Simulation summary

r2SCAN+rVV10 predicts that I-phase copper(I) tetrathiomolybdate has a formation energy of -0.52 eV per atom.
derived from a search for surface states (r2SCAN) predicts that stannite copper zinc germanium sulfide [I4̄2m] has a share of the crystal's semilocal gap that the face keeps of 100 %.
r2SCAN+U predicts that Ca3Ru2O7 [Cmc21] has a bulk modulus of 154 GPa.
PBEsol ΔSCF, scaled to measurement predicts that Ba2 Cl1 F7 Zn2 [P2₁/m] has an estimated energy of Ce³⁺'s lowest 4f-5d absorption of 4.29 eV.
PBE0 predicts that Ba17Ca9SnO27 [P3m1] has a density of 5.39 g/cm³ and an energy above competing phases of 106 meV/atom.
HSE gives Bi7RhSi8O28 [P1] a calculated band gap of 3.47 eV.
r2SCAN+U predicts that As2 Cu2 Mn1 O8 [P1̄] has a calculated band gap of 1.03 eV.
HSE predicts that C1 Cs1 N5 O2 [C2/c] has a calculated least direct gap of 4.30 eV.